Q: What does HSE give for Rb₂NaZnF₆ in Fm3̄m (fixed K₂NaZnF₆ cell) (remark: doubtful: the average over energy may be far from the value at the Fermi level itself, and can even change the other way)?
A: The density of states within about 0.2 eV of the Fermi level is 0.792 states/eV per atom.

Q: What does LDA give for KHg2InSe4 in I222 (remark: doubtful: it relaxed to a cell whose proportions differ from the given one's by over 8%)?
A: The energy of formation is -0.54 eV/atom.

Task: estimate the r²SCAN result for Ba₄SeTe₃ in Pmmm.
Answer: lattice constant a 4.913 Å, lattice constant b 6.976 Å, lattice constant c 9.859 Å, density 4.969 g/cm³, mean distance to the nearest neighbour 3.443 Å and shortest distance from Te to its first shell of neighbours 3.465 Å

Task: estimate the HSE result for Tl2SnZn2Te4 in C2/m (on the lattice of Cs2SnZn2Te4).
Answer: mean distance to the nearest neighbour 2.904 Å and mean distance from the Tl site to its 14 nearest neighbours 4.073 Å

Task: estimate the r²SCAN+rVV10 result for NiCu2Pt in P4/mmm.
Answer: density of states within about 0.2 eV of the Fermi level 1.072 states/eV per atom and mean Fermi velocity 3.083 10⁵ m/s

Task: estimate the LDA result for CsRbGeCl₄ in I4mm (under uniaxial strain of -1% in the [110] direction).
Answer: calculated band gap 1.08 eV

Task: estimate the GGA-PBEsol result for Zn₃S₂Se in Immm.
Answer: calculated band gap 0.00 eV

Task: estimate the HSE result for V₆Mo₃MnCr₂ in Cmmm (uniaxially strained by +2.4% along [010], zero transverse strain).
Answer: density of states within about 0.4 eV of the Fermi level 0.604 states/eV per atom

Task: estimate the PET-OMAD-S (machine-learned potential) result for rutile SnO2 in P42/mnm (+2.4% biaxial strain in the (110) plane).
Answer: volume 12.7 Å³/atom
As measured, unstrained SnO2 (P42/mnm) has a volume of 11.91 Å³/atom (diffraction).

Task: estimate the BLYP+SOC result for AcSCl in F4̄3m ((111)-plane biaxial strain: +1%).
Answer: energy relative to the unstrained cell 1.145 meV/atom and mean in-plane stress, positive in tension 0.590 GPa

Task: estimate the HISS result for In₃VO₄ in Imm2.
Answer: calculated smallest direct gap 1.763 eV and hole mass (harmonic mean over directions) 0.323 m_e

Task: estimate the PET-MAD-S 1.6 (machine-learned potential) result for ZrVB₄ in P6/mmm ((1,1) superlattice).
Answer: volume 9.0 Å³/atom

Task: estimate the HSE result for ScAu5 in P-62m.
Answer: lowest optical phonon at the zone centre (negative if imaginary) 49.81 cm⁻¹

Task: estimate the LDA result for MgCu2SiSe4 in Pmn21 (+2.4% uniaxial strain along [010]).
Answer: volume 21.5 Å³/atom
Experiment gives unstrained MgCu2SiSe4 (Pmn21) a volume of 21.98 Å³/atom (293 K, diffraction).

Q: What does MACE-MPA-0 (machine-learned potential) give for Sn₃Si₃N₈ in R3̄m (remark: without LO-TO splitting)?
A: The top optical phonon is 751 cm-1.

Task: estimate the GGA-PBEsol result for Mg₂IrCuN₂ in Pmmm.
Answer: lowest optical phonon at the zone centre (negative if imaginary) -90.00 cm⁻¹